First-principles data

* NaBr$_2$Cl in P4/mmm, #123: PET-MAD-S 1.6 (machine-learned potential) (remark: without LO-TO splitting) highest Γ-point phonon frequency 287 cm-1
* Ni$_3$Au in R$\bar{3}$m, #166, at the lattice parameters of AuCu$_3$: PBEsol electronic density of states near the Fermi level (within about 0.2 eV) 1.568 states/eV per atom, ⟨v$_F$⟩ 2.238 10⁵ m/s, spin polarisation of the electronic states near the Fermi level -77.24 %, largest local spin magnetic moment μ$_{spin}$ 0.746 Bohr magnetons
* MoTi$_3$Si$_4$ in Pm, #6: PET-MAD-S 1.6 (machine-learned potential) K$_0$ 156 GPa
* B1 cadmium monosulfide, P = 3 GPa: revPBE calculated direct gap E$_g$,dir 1.910 eV [experiment: CdS (P63mc) at ambient pressure: band gap = 2.4 eV (295 K)]
* ZrSSe, sheet, at the lattice parameters of SnSSe: PBEsol ionisation energy 5.92 eV
* NbTa$_3$Se$_{10}$ in Pm, #6: MACE-MPA-0 (machine-learned potential) formation energy from the elements -0.43 eV per atom
* Co$_3$Ti$_3$Ge$_2$Si in P$\bar{6}$, #174, under biaxial strain of +2% in the (0001) plane, other dimensions fixed: PBEsol electronic density of states near the Fermi level (within about 0.2 eV) 0.867 states/eV per atom, strain energy 12.96 meV atom⁻¹, mean in-plane stress σ$_∥$ (positive = tensile) 7.673 GPa
* B4N3P in Cm, +0.75% biaxial strain in the (001) plane: PET-OMat-S (machine-learned potential) volume per atom 7.4 Å^3/atom
* ZnAuH$_2$ in P4/mmm, #123: PET-OMAD-S (machine-learned potential) (remark: doubtful: it relaxed to a cell whose proportions differ from the given one's by over 8%) G$_{VRH}$ 20.69 GPa, E$_{VRH}$ 55.23 GPa, elastic constant C$_{11}$ 138.2 GPa, elastic constant C$_{12}$ 52.49 GPa, elastic constant C$_{13}$ 34.78 GPa, elastic constant C$_{33}$ 51.57 GPa
* TaW3S8 in Cm, +1% biaxial strain in the (100) plane: PBE+D3(BJ) (remark: doubtful) electronic density of states near the Fermi level (within about 0.4 eV) 0.223 states/eV per atom
* PtNi4Zn5 in C2/m, -1.5% uniaxial strain along [100]: PBE uniaxial stress σ (positive in tension) -1.610 GPa
* tetragonal PbTiO3 in P4mm, +1.2% biaxial strain in the (100) plane: HSE06 calculated energy band gap 2.91 eV
* ZnCdMg$_4$O$_6$ in P2/m, #10, P = 12 GPa: PBEsol lowest optical phonon frequency at Γ (imaginary shown as negative) 128.0 cm-1, average electronic part of the relative permittivity 3.804, n$_∞$ (orientational average) 1.950
* ReTiS$_4$ in P$\bar{6}$m2, #187, P = 2 GPa: rev-vdW-DF2 electronic density of states near the Fermi level (within about 0.2 eV) 0.727 states/eV per atom, spin polarisation of the electronic states near the Fermi level 17.95 %, largest local spin magnetic moment μ$_{spin}$ 0.180 Bohr magnetons
* TaVO$_4$ in I4$_1$md, #109: PBE+U magnetic moment 0.33 Bohr magnetons per atom
* WZrBi$_2$O$_8$ in C2, #5: MACE-MPA-0 (machine-learned potential) lowest optical phonon frequency at Γ (imaginary shown as negative) 59.87 cm-1
* Pd$_3$Sc in Pm$\bar{3}$m, #221, at the lattice parameters of LaPd$_3$: PET-OMat-S (machine-learned potential) G$_{VRH}$ 28.09 GPa, E$_{VRH}$ 72.74 GPa, elastic constant C$_{11}$ 86.73 GPa, elastic constant C$_{12}$ 45.29 GPa, elastic constant C$_{44}$ 34.44 GPa, isotropic Poisson ratio (VRH) 0.295
* GaTlSeTe in P$\bar{6}$m2, #187: PET-OMat-S+D3(BJ) (machine-learned potential) lowest optical phonon frequency at Γ (imaginary shown as negative) 16.70 cm-1
* SiC (carborundum) in P3m1, #156, (10$\bar{1}$0) in-plane biaxial strain of -1.2%: EDIP (force field) strain energy 4.648 meV atom⁻¹, mean in-plane stress σ$_∥$ (positive = tensile) -6.061 GPa
* TiSF$_2$ in P4/mmm, #123, at the lattice parameters of HfSF$_2$: PET-OMAD-S (machine-learned potential) G$_{VRH}$ 39.36 GPa, E$_{VRH}$ 91.49 GPa, elastic constant C$_{11}$ 114.4 GPa, elastic constant C$_{12}$ 1.54 GPa, elastic constant C$_{13}$ 5.35 GPa, elastic constant C$_{33}$ 158.5 GPa
* Bi$_2$Te$_3$ (dibismuth tritelluride), sheet: PBEsol calculated direct gap E$_g$,dir 1.222 eV
* Ga$_4$PtRhLi$_2$ in R$\bar{3}$m, #166, (0001) in-plane biaxial strain of +1%: PBE electronic density of states near the Fermi level (within about 0.2 eV) 0.330 states/eV per atom, strain energy 1.768 meV atom⁻¹, mean in-plane stress σ$_∥$ (positive = tensile) 2.008 GPa
* AlTi$_4$N$_3$ MAX phase: PBEsol (remark: doubtful: it includes the strain energy of another functional's geometry) formation energy from the elements -1.85 eV per atom
* AgBiSe$_2$ (silver bismuth diselenide) in P3m1, #156: PBE volume per atom 33.1 Å^3/atom [experiment: AgBiSe2 (R-3m): volume = 24.77 Å³/atom (diffraction)]